When Cs3Ag3Bi2 (space group R-3m) is calculated with r²SCAN, the shear modulus is 6 GPa and the modulus of elasticity in tension is 17 GPa.
We ran r²SCAN on a single platinum impurity atom in MoRu3 (space group P63/mmc) and found that its E_sol(Pt) is -0.90 eV, its heat of solution of platinum at its solubility limit is -0.03 eV and its lattice volume change per dissolved platinum atom is 1.2 Å^3.
When Y11Al20VO48 (space group F222) is calculated with r²SCAN, the ρ_calc is 4.53 g/cc, the E_compound − E_competing phases is 15 meV/atom and the crystal binding energy relative to isolated atoms is 6.75 eV atom⁻¹.
We ran r2SCAN+rVV10 on Sc2Co12P7 (space group P-6) and found that its max. atomic moment is 1.17 Bohr magnetons, its net magnetization is 0.30 T, its abs(P(EF)) is 21 % and its magnetic energy difference ΔE = E_other − EFM (lowest-energy other order) is 18 meV per magnetic atom.
We ran r²SCAN on TbRhSn(11-21) (space group P-62m) (slab: large) and found that its r²SCAN ΔE_ads(H) is -0.55 eV.
When tricalcium aluminate (space group R3c) is calculated with r²SCAN, the K0 is 104 GPa.
When RuNbO4 (space group C2/m) is calculated with r²SCAN, the ρ_calc is 6.40 g/cc, the E_compound − E_competing phases is 87 meV/atom, the crystal binding energy relative to isolated atoms is 6.06 eV atom⁻¹ and the density of states at the Fermi level is 0.17 per eV per atom.
We ran r2SCANh on Ba15CdZr12Ti4O48 (space group Cm) and found that its E_form is -3.50 eV atom⁻¹.
We ran r²SCAN on Ta3Nb2Ru (space group C2/m) and found that its K0 is 215 GPa.
When Ti3AsNH (space group Cmcm) is calculated with r²SCAN, the volume is 11.4 Å3/atom.
We ran r²SCAN on InZr3N2(10-10) (space group P63/mmc) (remark: on (10−10), next to Zr) and found that its NH3 dissociation barrier relative to the adsorbed molecule at the r2SCAN level is 0.84 eV, its r2SCAN energy of NH3 fragments coadsorbed on neighboring sites is -1.78 eV and its NH3 dissociation TS energy (r2SCAN) is -0.117 eV.
When Ba3La8PdF32 (space group P1) is calculated with PBE0, the net magnetic moment μ is 0.00 μB per atom.
When Zr2TcAu (space group Fm-3m) is calculated with r²SCAN, the ρ_calc is 10.56 g/cc, the E_compound − E_competing phases is 114 meV/atom, the crystal binding energy relative to isolated atoms is 5.70 eV atom⁻¹ and the density of states at the Fermi level is 0.82 per eV per atom.
When Ag16Cu8SbP7S32 (space group I-4) is calculated with r2SCANh, the calculated band gap with SOC is 1.91 eV, the ρ_calc is 4.61 g/cc and the E_compound − E_competing phases is 10 meV/atom.
We ran r²SCAN on Ni2Zn3Ge (space group Fd-3m) and found that its net magnetic moment μ is 0.00 μB per atom.
We ran r²SCAN on Sc5Rh2In4(130) (space group Pbam) and found that its surface energy γ is 1.40 J/m².
We ran HSE on Bi24RhSb7S48 (space group P1) and found that its calculated bandgap energy is 1.72 eV.
When α-dysprosium(III) sulfide is calculated with r²SCAN, the volume is 21.5 Å3/atom. In the lab, it shows a volume of 21.38 Å³/atom (diffraction).
When Tm9Fe10Ge10 (space group Immm) is calculated with r²SCAN, the ρ_calc is 9.24 g/cc, the E_compound − E_competing phases is 38 meV/atom and the density of states at the Fermi level is 0.48 per eV per atom.
We ran r²SCAN on Fe3CoB4 (space group Amm2) and found that its net magnetic moment μ is 0.77 μB per atom.
When Hf4Al2CN (space group P-3m1) is calculated with r²SCAN, the ρ_calc is 10.26 g/cc, the E_compound − E_competing phases is 56 meV/atom, the crystal binding energy relative to isolated atoms is 6.60 eV atom⁻¹ and the density of states at the Fermi level is 0.37 per eV per atom.
We ran r²SCAN on Cu3ScSe3 (space group R-3) and found that its volume is 18.4 Å3/atom.
When NiAs-type titanium monosulfide is calculated with GGA-PBEsol, the ρ_calc is 4.65 g/cc, the E_compound − E_competing phases is 50 meV/atom and the density of states at the Fermi level is 0.64 per eV per atom. Measurements on it find a density of 4.46 g/cm³.
When chalcopyrite zinc silicon phosphide is calculated with r2SCAN+rVV10, the net magnetic moment μ is 0.00 μB per atom.